DFT results

| formula | symmetry | system | theory | remark | result | observed |
|---|---|---|---|---|---|---|
| Sr2CaPbTe4 | P2/m | +0.5% uniaxial strain along [001] | HSE | - | calculated band gap 2.8 eV | - |
| quartz-type AlAsO4 | - | biaxially strained by -0.75% in the (0001) plane | GGA-PBEsol | - | lowest optical phonon at the zone centre (negative if imaginary) 45.82 cm⁻¹ | - |
| TiNbGa2 | P4/mmm, tetragonal | - | r²SCAN | - | density of states within about 0.2 eV of the Fermi level 0.448 states/eV per atom; mean Fermi velocity 5.488 10⁵ m/s; Drude plasma energy (mean over directions) 5.125 eV; Drude plasma energy (in the basal plane) 5.111 eV; Drude plasma energy (along c) 5.151 eV; resistivity times mean free path, ρλ (mean over directions) 11.84 10⁻¹⁶ Ω m² | - |
| RbAgCdTe2 | I-4m2, tetragonal | - | HSE | - | calculated smallest direct gap 1.713 eV | - |
| gray As | R-3m | -2% uniaxial strain along [11-20] | HSE06+D3(BJ) | - | volume 20 Å³/atom | unstrained As (R-3m): volume 21.30 Å³/atom (4 K, diffraction) |
| Fr2KLuI6 | Fm-3m, cubic | - | r²SCAN | doubtful | hole mass (harmonic mean over directions) 1.288 m_e | - |
| ZnHgO2 | C2/c, monoclinic | biaxially strained by -3% in the (001) plane | HSE | - | calculated band gap 2.3 eV | - |
| AgCuF6 | R-3, rhombohedral | biaxially strained by -1.2% in the (11-20) plane | r²SCAN+SOC | - | calculated smallest direct gap 0.935 eV | - |
| GaAlBP3 | P3m1, trigonal | under biaxial strain of +1.5% in the (0001) plane, other dimensions fixed | AM05 | - | energy relative to the unstrained cell 5.170 meV/atom; mean in-plane stress, positive in tension 3.147 GPa | - |
| Ti4N3 | Cmmm, orthorhombic | -2.25% uniaxial deformation along [010], cell otherwise fixed | GFN1-xTB (tight binding) | - | energy relative to the unstrained cell 4.804 meV/atom; uniaxial stress, positive in tension -6.709 GPa | - |
| AgSnGaF6 | P312, trigonal | biaxially strained by -2% in the (11-20) plane | GGA-PBEsol | - | lowest optical phonon at the zone centre (negative if imaginary) -35.00 cm⁻¹; mean electronic relative permittivity 3.174; long-wavelength refractive index (mean over directions) 1.782 | - |
| MgSnO3 | P21/m, monoclinic | - | GW (G0W0@r²SCAN) | - | calculated band gap 3.9 eV | MgSnO3 (phase not stated): optical gap 3.38 eV (film, direct allowed, spray-deposited from 1:1 Mg:Sn solution, annealed at 500 C, Tauc plot) |
| MgBe2F6 | P-31m, trigonal | - | HSE | - | calculated band gap 10.9 eV | - |
| CdHg2Mn2O5 | R3m, rhombohedral | - | CHGNet 0.3.0 (machine-learned potential) | - | lowest optical phonon at the zone centre (negative if imaginary) 25.19 cm⁻¹ | - |
| KInO2 | P63/mmc, hexagonal | in the KRhO2 lattice | MN15 | - | calculated smallest direct gap 6.341 eV | - |
| Al2AsSb | Pmn21, orthorhombic | - | TASK | - | electron effective mass 0.33 m_e | - |
| B3 MgTe | - | [001] axis strained uniaxially by +2% | GW (G0W0@r²SCAN) | - | calculated band gap 4.0 eV | unstrained MgTe (zincblende, F-43m): band gap 3.4 eV (direct, low temperature) |
| Ti4NiAg | Cmmm, orthorhombic | in the Ti4PdAg lattice | HSE | without LO-TO splitting | highest zone-center phonon 313 cm-1 | - |
| Hf2WNi | P4/mmm, tetragonal | - | HSEsol | without LO-TO splitting | highest zone-center phonon 174 cm-1 | - |
| Mg4Al3GaAs4O4 | P1, triclinic | - | r²SCAN | - | density 3.804 g/cm³; mean distance to the nearest neighbour 2.050 Å; lattice constant a 5.996 Å; lattice constant b 6.255 Å; lattice constant c 7.119 Å; mean distance from Ga to its nearest neighbour 1.980 Å | - |
| GaOCl | P21/m, monoclinic | - | HSE06+D3 | doubtful: it relaxed to a cell whose proportions differ from the given one's by over 8%; without LO-TO splitting | highest zone-center phonon 696 cm-1 | - |
| V2WMo | Fm-3m | at 3 GPa | r²SCAN | - | lattice constant a 6.098 Å; density 11.18 g/cm³; mean distance to the nearest neighbour 2.641 Å; shortest distance from W to its first shell of neighbours 2.641 Å; longest distance from W to its first shell of neighbours 2.641 Å; change in volume -1.174 % | - |
| AlPbO3 | P-31m, trigonal | - | DSH+SOC | - | calculated smallest direct gap 1.637 eV | - |
| NS2O | P-1, triclinic | at 6 GPa | r²SCAN+D3(BJ) | - | volume 14 Å³/atom | - |